GGA-PBEsol gives a rutile cell of 8 TiO2 formula units with substitution of 2 Y for Ti and 2 F for O (lowest arrangement found, stress-free, space group P1, the ideal rutile cell's axes a ≤ b) (remark: not checked against measurements; the rutile cell is partly reconstructed) a cell parameter a of 5.020 angstrom, a lattice parameter b of 5.043 angstrom, a lattice parameter c of 2.961 angstrom, a volume per formula unit of 36.71 Å3 and a largest departure of a unit-cell angle from 90° of 11.6 °.
In the lab, CoIn3 (P42/mnm) shows a = 6.829, c = 7.094 Å (diffraction). r²SCAN gives CoIn3 (space group P42/mnm) an a-axis lattice constant of 6.808 angstrom and a lattice parameter c of 7.074 angstrom.
Experiment gives V2C (Pbcn) a = 4.567, b = 5.744, c = 5.026 Å (diffraction, on the paper's own axes). r²SCAN gives V2C (space group Pbcn) (axes a < c < b) an a-axis lattice constant of 4.511 angstrom, a lattice parameter b of 5.738 angstrom and a lattice parameter c of 5.002 angstrom.
r2SCAN+rVV10 gives wurtzite-type Al0.75Sc0.25N containing Hf at 6.25% of cation sites and charge-balancing cation vacancies at 2.08% of cation sites ((0001) film at -1% biaxial strain, one quasi-random Al32Sc12Hf3N48 cell) (remark: not checked against measurements) a unit-cell parameter a of 3.241 angstrom and a lattice constant c of 4.982 angstrom.
Experimentally, Pt3Ga (Pm-3m) has a = 3.892 Å (γ', AuCu3 type). r²SCAN predicts that L12 Pt3Ga (space group Pm-3m) (remark: the lattice has imaginary phonons at 295 K in one or more functionals) has an a-axis lattice constant of 3.908 angstrom.
GGA-PBEsol gives wurtzite-type GaN containing Ge at 12.5% of cation sites and charge-balancing cation vacancies at 4.17% of cation sites (stress-free, one quasi-random Ga40Ge6N48 cell) (remark: not checked against measurements) a unit-cell parameter a of 3.179 angstrom and a lattice constant c of 5.172 angstrom.
r2SCAN+rVV10 predicts that anatase TiO2 co-doped with 1 Zn on Ti and 2 F on O sites per 8 formula units (lowest arrangement found, stress-free, space group P-42m, the ideal anatase cell's axes a ≤ b) (remark: not checked against measurements) has a cell parameter a of 3.802 angstrom, a lattice parameter b of 3.802 angstrom, a lattice parameter c of 9.542 angstrom and a volume per formula unit of 34.49 Å3.
r2SCAN+rVV10 gives BaTiO3 in its perovskite form (stress-free, space group R3m, pseudocubic axes a ≤ b ≤ c) a cell parameter a of 4.005 angstrom, a lattice parameter b of 4.005 angstrom, a lattice parameter c of 4.007 angstrom and a volume per formula unit of 64.27 Å3.
r2SCAN+rVV10 gives ZB AlN containing 8.33% gallium (cation basis) (stress-free, one quasi-random Al44Ga4N48 cell) a unit-cell parameter a of 4.375 angstrom.
GGA-PBEsol gives rutile-phase TiO2 ((110) film at 0% biaxial strain, space group I212121, the ideal rutile cell's axes a ≤ b) (remark: not checked against measurements; its symmetry isn't settled) a cell parameter a of 4.593 angstrom, a lattice parameter b of 4.593 angstrom, a lattice parameter c of 2.939 angstrom and a volume per formula unit of 31.00 Å3.
GGA-PBEsol gives polar orthorhombic (Pca21) HfO2 with La on 12.5% of the cation sites and Nb on 12.5% of the cation sites (stress-free, one quasi-random Hf24La4Nb4O64 cell) (remark: not checked against measurements) a unit-cell parameter a of 5.282 angstrom, a lattice constant b of 5.087 angstrom and a lattice constant c of 5.115 angstrom.
DFT-LDA gives Ba-substituted polar orthorhombic ZrO2 with Ba on 3.12% of cation sites and 1.56% of the O sites vacant to compensate it ((111) film at -2% biaxial strain, one quasi-random Zr31BaO63 cell) (remark: not checked against measurements) a unit-cell parameter a of 5.189 angstrom, a lattice constant b of 4.981 angstrom and a lattice constant c of 5.016 angstrom.
r2SCAN+rVV10 gives (La, Sc) co-doped Ruddlesden-Popper Sr2TiO4 (1 La on Sr sites and 1 Sc on Ti sites per 4 formula units) (lowest arrangement found, stress-free, space group P1, the ideal Ruddlesden-Popper cell's axes a ≤ b) (remark: not checked against measurements) a cell parameter a of 3.909 angstrom, a lattice parameter b of 3.914 angstrom, a lattice parameter c of 12.596 angstrom, a volume per formula unit of 96.35 Å3, a mean angle subtended at a shared anion by adjacent octahedral cations of 173.8 ° and a largest departure of a unit-cell angle from 90° of 0.2 °.
r2SCAN+rVV10 gives rock salt Al0.75Sc0.25N with Ca on 2.08% of the cation sites and Zr on 2.08% of the cation sites (stress-free, one quasi-random Al34Sc12ZrCaN48 cell) (remark: not checked against measurements) a unit-cell parameter a of 4.204 angstrom.
HSE gives polar orthorhombic (Pca2_1) Hf0.5Zr0.5O2, Si on 6.25% of cation sites, uncompensated O vacancies on 1.56% of O sites (stress-free, one quasi-random Hf15Zr15Si2O63 cell) (remark: not checked against measurements; the polar phase is strongly distorted) a unit-cell parameter a of 5.291 angstrom, a lattice constant b of 5.026 angstrom and a lattice constant c of 5.053 angstrom.
GGA-PBEsol gives polar orthorhombic (Pca21) Hf0.5Zr0.5O2 with Ba on 6.25% of the cation sites and Ta on 12.5% of the cation sites (stress-free, one quasi-random Hf13Zr13Ta4Ba2O64 cell) (remark: not checked against measurements) a unit-cell parameter a of 5.278 angstrom, a lattice constant b of 5.076 angstrom and a lattice constant c of 5.081 angstrom.